Computed values

| compound | symmetry | case | functional | remark | work function [eV] | expt. |
|---|---|---|---|---|---|---|
| PdNiGe (001) | P4/nmm | 18.9 Å thick film | r2SCAN | - | 4.35 | - |
| Cr3B4 | Immm | (100) surface, 5.8 Å film | r2SCAN | doubtful | 4.66 | Cr3B4 (Immm): work function 3.1 eV (thermionic emission) |
| NbTa2O6 | P-3m1 | (10-10) surface, 6.3 Å film | PBE | - | 4.14 | - |
| Ta2VSi6 | C222 | (001) surface, 19.4 Å film | PBEsol | - | 4.06 | - |
| Pd2Ga (010) | Pnma | 8.2 Å thick film | PBE | - | 4.57 | - |
| Ta2AsP | - | (010) film, about 8 Å thick ({100} on the underlying tetragonal axes), with Ge for the outermost As | rev-vdW-DF2 | - | 4.88 | - |
| MoSeTe | - | Br substituting for Te (site 1 of 2) in a sheet, dopant: Br, 8.33% | LDA | doubtful | 4.98 | - |
| TiNbB2 (100) | Pmn2_1 | 9.3 Å thick film | PBE | - | 3.86 | - |
| C | Fmmm | sheet, 1 layer | LDA | - | 4.48 | C (bilayer graphene on H-terminated SiC, P63/mmc): work function 4.92 eV (few layers, 2 layers, frequency-modulated Kelvin probe force microscopy) |
| MoReS2Te2 | Cm | sheet, layer number N = 1 | PBE+D3(BJ) | doubtful | 3.68 | - |
| C54 TiGe2 (100) | - | 3.8 Å thick film | PBEsol | - | 4.06 | - |
| TiS2 | - | vanadium substituting for Ti in a sheet, sublattice concentration 1/12 | PBE | doubtful | 5.76 | - |